Simulation summary

Formula	Symmetry	System	Functional	Remark	Result	measured
Pt2Si	I4/mmm	-	PBEsol	-	lowest ω$_{opt}$(Γ) (< 0 if imaginary) 137.4 cm^-1; phonon contribution to the basal-plane electrical resistivity at room temperature 4.743 μΩ-cm; phonon resistivity ρ$_{ph}$ parallel to c at room temperature 3.373 μΩ-cm; electron-phonon interaction constant lambda 0.261; mean free path l$_{e}$ of conduction electrons at room temperature 35.80 nm	Pt2Si (I4/mmm): resistivity 35.2 μΩ cm (film, 295 K, four-point probe)
CuNb$_{2}$Sb$_{3}$	No. 115	-	LDA	-	lowest ω$_{opt}$(Γ) (< 0 if imaginary) 92.93 cm^-1	-
2H-WS$_{2}$	-	-2% (0001) biaxial strain	rev-vdW-DF2	-	lowest ω$_{opt}$(Γ) (< 0 if imaginary) 26.44 cm^-1; average κ$_{L}$ at room temperature 142.9 W/m·K; in-plane (⊥ c) lattice thermal conductivity at room temperature 212.8 W/m·K; κ$_{ph}$ ∥ c at room temperature 3.000 W/m·K; Tr(κ$_{L}$)/3 at room temperature with zero isotopic mass variance 199.2 W/m·K	unstrained WS2 (P63/mmc): thermal conductivity 53 W/(m K) (bilayer), thermal conductivity 124 W/(m K) (in the basal plane, 295 K), thermal conductivity 2.9 W/(m K) (along c, 295 K, frequency-domain thermoreflectance)
K$_{2}$Li$_{4}$AsSb	No. 25	-	PBEsol	-	lowest ω$_{opt}$(Γ) (< 0 if imaginary) 66.82 cm^-1	-
Y$_{2}$RuNi$_{3}$	No. 166	-	HSE06	-	lowest ω$_{opt}$(Γ) (< 0 if imaginary) 102.6 cm^-1	-
Bi3O4I	P4/mmm	-	LDA	-	lowest ω$_{opt}$(Γ) (< 0 if imaginary) 58.45 cm^-1; relative permittivity ε$_{r}$ (electronic contribution, averaged over directions) 7.644; orientationally averaged refractive index in the long-wavelength limit 2.765; extraordinary minus ordinary refractive index -0.232	-
Zn$_{3}$WN$_{4}$	No. 121	-	PET-OMat-S (machine-learned potential)	-	lowest ω$_{opt}$(Γ) (< 0 if imaginary) 139.0 cm^-1	-
Ti$_{2}$MnIr$_{2}$CuGa$_{2}$	No. 115	-	r2SCAN	-	lowest ω$_{opt}$(Γ) (< 0 if imaginary) 99.27 cm^-1	-
Cd$_{3}$Zn$_{2}$Se$_{3}$STe	No. 8	+2% axial strain in the [010] direction	Stillinger-Weber (force field)	-	lowest ω$_{opt}$(Γ) (< 0 if imaginary) 60.26 cm^-1	-
MgZnC$_{4}$N$_{4}$S$_{4}$	No. 82	-	r2SCAN	-	lowest ω$_{opt}$(Γ) (< 0 if imaginary) 65.36 cm^-1	-
PbGe$_{2}$SSe$_{2}$	No. 164	-	PET-MAD-S 1.6 (machine-learned potential)	-	lowest ω$_{opt}$(Γ) (< 0 if imaginary) -93.68 cm^-1	-
LuY2N3	Imm2	-	HSE06	-	lowest ω$_{opt}$(Γ) (< 0 if imaginary) 119.6 cm^-1	-
NbRu2Pt	P4/mmm	-	HSE06	-	lowest ω$_{opt}$(Γ) (< 0 if imaginary) 123.0 cm^-1	-
Nb3Mo3Al2C4	P3m1	-	PBEsol	-	lowest ω$_{opt}$(Γ) (< 0 if imaginary) 59.48 cm^-1	-
NaKZnS2	P3m1	-	PBEsol	-	lowest ω$_{opt}$(Γ) (< 0 if imaginary) -112.0 cm^-1	-
Cs$_{2}$LiAuF$_{6}$	No. 139	-	r2SCAN+D3(BJ)	-	lowest ω$_{opt}$(Γ) (< 0 if imaginary) 63.39 cm^-1; relative permittivity ε$_{r}$ (electronic contribution, averaged over directions) 2.616; orientationally averaged refractive index in the long-wavelength limit 1.618; extraordinary minus ordinary refractive index -0.114	-
Ba$_{2}$La$_{4}$SO$_{7}$	No. 160	+1.5% (0001) biaxial strain	r2SCAN	-	lowest ω$_{opt}$(Γ) (< 0 if imaginary) 51.94 cm^-1	-
Li$_{2}$InGaSe$_{4}$	No. 82	-	PET-OMat-S (machine-learned potential)	-	lowest ω$_{opt}$(Γ) (< 0 if imaginary) 67.09 cm^-1	-
Ga$_{3}$AlN$_{2}$P$_{2}$	No. 8	+1.5% axial strain in the [010] direction	PBEsol	-	lowest ω$_{opt}$(Γ) (< 0 if imaginary) 78.62 cm^-1	-
MgCd$_{2}$Bi$_{2}$	No. 164	-	PBEsol	-	lowest ω$_{opt}$(Γ) (< 0 if imaginary) 32.48 cm^-1	-
Mg$_{3}$NSb	No. 221	at a pressure of 6 GPa	r2SCAN	-	lowest ω$_{opt}$(Γ) (< 0 if imaginary) 176.5 cm^-1; average κ$_{L}$ at room temperature 12.10 W/m·K; Tr(κ$_{L}$)/3 at room temperature with zero isotopic mass variance 12.55 W/m·K	-
AlB2N3	Imm2	-0.5% uniaxial strain along [010]	r2SCAN	-	lowest ω$_{opt}$(Γ) (< 0 if imaginary) 366.7 cm^-1; average κ$_{L}$ at room temperature 147.4 W/m·K; Tr(κ$_{L}$)/3 at room temperature with zero isotopic mass variance 156.9 W/m·K	-
Ta2Pt	I4/mmm	-	HSE06	-	lowest ω$_{opt}$(Γ) (< 0 if imaginary) 101.0 cm^-1	-
KAlSe$_{2}$	No. 166	-	PBEsol	-	lowest ω$_{opt}$(Γ) (< 0 if imaginary) 100.0 cm^-1; relative permittivity ε$_{r}$ (electronic contribution, averaged over directions) 6.094; average κ$_{L}$ at room temperature 3.366 W/m·K; in-plane (⊥ c) lattice thermal conductivity at room temperature 3.719 W/m·K; κ$_{ph}$ ∥ c at room temperature 2.660 W/m·K; Tr(κ$_{L}$)/3 at room temperature with zero isotopic mass variance 3.422 W/m·K	-
In$_{5}$GaSb$_{6}$	No. 156	-	PET-MAD-S 1.6 (machine-learned potential)	-	lowest ω$_{opt}$(Γ) (< 0 if imaginary) 22.37 cm^-1; average κ$_{L}$ at room temperature 9.649 W/m·K; in-plane (⊥ c) lattice thermal conductivity at room temperature 10.13 W/m·K; κ$_{ph}$ ∥ c at room temperature 8.691 W/m·K; Tr(κ$_{L}$)/3 at room temperature with zero isotopic mass variance 9.710 W/m·K	-
Ta$_{2}$W$_{3}$Mn	No. 166	-	PBEsol	-	lowest ω$_{opt}$(Γ) (< 0 if imaginary) 113.9 cm^-1	-
Zr$_{3}$Ga$_{5}$	No. 47	in the unit cell of Ti$_{3}$Ga$_{5}$	HSE12	-	lowest ω$_{opt}$(Γ) (< 0 if imaginary) 119.7 cm^-1	-
LiScSn$_{2}$O$_{6}$	No. 146	-	PBEsol	-	lowest ω$_{opt}$(Γ) (< 0 if imaginary) 166.7 cm^-1; relative permittivity ε$_{r}$ (electronic contribution, averaged over directions) 4.497; orientationally averaged refractive index in the long-wavelength limit 2.121; extraordinary minus ordinary refractive index -0.041	-
Nb$_{2}$W$_{3}$	No. 166	-	HSE06	-	lowest ω$_{opt}$(Γ) (< 0 if imaginary) 160.6 cm^-1	-
W$_{2}$N	No. 194	+0.8% (0001) biaxial strain	r2SCAN	-	lowest ω$_{opt}$(Γ) (< 0 if imaginary) 23.69 cm^-1	-
ZrSe$_{5}$	No. 63	-1.6% axial strain in the [001] direction	r2SCAN+D3(BJ)	doubtful	lowest ω$_{opt}$(Γ) (< 0 if imaginary) -68.13 cm^-1	-
MoW$_{3}$	No. 71	in the unit cell of TaW$_{3}$	PBEsol	-	lowest ω$_{opt}$(Γ) (< 0 if imaginary) 120.9 cm^-1	-